First-principles data

HSE06@PBE run on Ga₂Al₂PAs₃ (#115), (001) in-plane biaxial strain of +0.5% finished: calculated VBM–CBM gap = 1.9 eV
mBJ run on MgGeO₃ (#155), (112̄0) in-plane biaxial strain of +0.8% finished: calculated VBM–CBM gap = 4.8 eV [experiment: unstrained MgGeO3 (Pbca): optical gap = 5.68 eV (polycrystal, 295 K, diffuse reflectance)]
SCAN run on ordered Zr₀.₄Ti₀.₆N (#12) finished: calculated VBM–CBM gap = 0.0 eV
HSE06@PBE run on Ga2PAs (Pmn21), +2.4% uniaxial strain along [010], other dimensions held finished: calculated VBM–CBM gap = 1.7 eV [experiment: unstrained Ga2PAs (alloy, F-43m): band gap = 2.0 eV (300 K)]
HSEsol run on Pb₂MgSeTe₂ (#164), constrained to the Pb₂CdSeTe₂ lattice finished: calculated VBM–CBM gap = 0.9 eV
HSE06@PBE run on rhombohedral KNbO₃, uniaxially strained by +1% along [112̄0] finished: calculated VBM–CBM gap = 3.9 eV
TPSS run on RbHgCl₃ (#221) finished: calculated VBM–CBM gap = 0.0 eV
DFT-LDA run on Ta₃WC₄ (#15), uniaxially strained by +1.6% along [100] finished: calculated VBM–CBM gap = 0.0 eV
PBE+D3(BJ) run on In₂PBr, nanosheet, +2.4% equibiaxial in-plane strain (remark: doubtful: the k-points may have missed a band edge, or a crossing of bands) finished: calculated VBM–CBM gap = 0.3 eV
DFT-LDA run on Ga4TeSe2S (R3m), -2.25% uniaxial strain along [11-20], other dimensions held (remark: doubtful: the gap is so narrow that the bands may be crossed or inverted) finished: calculated VBM–CBM gap = 0.1 eV
DFT (PBEsol) run on AgCu6In5 (P3m1), at 4 GPa finished: calculated VBM–CBM gap = 0.0 eV
r2SCAN meta-GGA run on SrNi₂As₂ (#139), (001) in-plane biaxial strain of +2.4% finished: calculated VBM–CBM gap = 0.0 eV [experiment: unstrained SrNi2As2 (I4/mmm): band gap = 0 eV (a metal, no gap)]